PET-MAD-S 1.6 (machine-learned potential) run on HfNb2N3 (space group P-3m1) finished: heat of formation = -1.4 eV atom⁻¹
MACE-MPA-0 (machine-learned potential) run on Pb3SSeTe (space group P3m1) finished: heat of formation = -0.5 eV atom⁻¹
PBE+D3(BJ) run on CuGaCl4 (space group P2/m) finished: heat of formation = -0.9 eV atom⁻¹
DFT-PBE run on Hg2GeSe4 (space group Ama2) (remark: doubtful: it includes the strain energy of another functional's geometry) finished: heat of formation = -0.1 eV atom⁻¹
DFT-r2SCAN run on La2YSc3O9 (space group P3m1) finished: heat of formation = -3.7 eV atom⁻¹
DFT-PBE run on SbNbBi2I2 (space group P-6m2) (remark: doubtful: it includes the strain energy of another functional's geometry) finished: heat of formation = 0.2 eV atom⁻¹
DFT-PBEsol run on TaIr2WO8 (space group Cmm2) finished: heat of formation = -1.6 eV atom⁻¹
DFT-r2SCAN run on Li2VF6 (space group P-3m1) (remark: doubtful: it includes the strain energy of another functional's geometry) finished: heat of formation = -3.1 eV atom⁻¹
DFT (LDA) run on LiZrS2 (space group R3m) finished: heat of formation = -1.8 eV atom⁻¹
vdW-DF-C09 run on In7GaGeSe7 (space group P3m1) finished: heat of formation = -0.4 eV atom⁻¹
DFT-PBE run on Sn4SiC3 (space group P3m1) (remark: doubtful: it includes the strain energy of another functional's geometry) finished: heat of formation = 1.1 eV atom⁻¹
DFT-r2SCAN run on LiV2O4 (space group Fd-3m), Fd-3m symmetry before optimization (remark: doubtful: it includes the strain energy of another functional's geometry) finished: heat of formation = -2.6 eV atom⁻¹
PW91 run on Pt2NiCu9 (space group P4/mmm) finished: heat of formation = -0.1 eV atom⁻¹
MACE-MPA-0 (machine-learned potential) run on TiYSc2O6 (space group R32) finished: heat of formation = -3.3 eV atom⁻¹
PET-MAD-S 1.6 (machine-learned potential) run on In5Ga3N8 (space group Cmm2) finished: heat of formation = -0.3 eV atom⁻¹
DFT-r2SCAN run on HfZrO4 (space group P21212) finished: heat of formation = -3.8 eV atom⁻¹
DFT (LDA) run on ZrMoSi2 (space group R-3m) finished: heat of formation = -0.3 eV atom⁻¹
DFT-PBE run on SrZrGaSb (space group Amm2) finished: heat of formation = -0.4 eV atom⁻¹
revTPSS run on HfTiO4 (space group P-4m2) (remark: doubtful: it includes the strain energy of another functional's geometry) finished: heat of formation = -3.2 eV atom⁻¹ [measured: HfTiO4 (orthorhombic alpha-PbO2 type, disordered, Pbcn): formation enthalpy = -2034 kJ/mol, or -3.513 eV/atom (powder, 298 K, oxide-melt solution calorimetry with tabulated oxide enthalpies)]
DFT-PBE run on InCu7O4 (space group C2/m) (remark: doubtful: it includes the strain energy of another functional's geometry) finished: heat of formation = -0.4 eV atom⁻¹
DFT-PBE run on V2CrCo3Ga2 (space group Pn-3m) finished: heat of formation = -0.3 eV atom⁻¹
DFT (LDA) run on WMo3SeTe7 (space group P3m1) (remark: doubtful: it includes the strain energy of another functional's geometry) finished: heat of formation = -0.2 eV atom⁻¹
r²SCAN+rVV10 run on Y2TiSiO7 (space group Cm) finished: heat of formation = -3.6 eV atom⁻¹
PET-OMat-S (machine-learned potential) run on CsBaBr3 (space group Pnma) finished: heat of formation = -2.2 eV atom⁻¹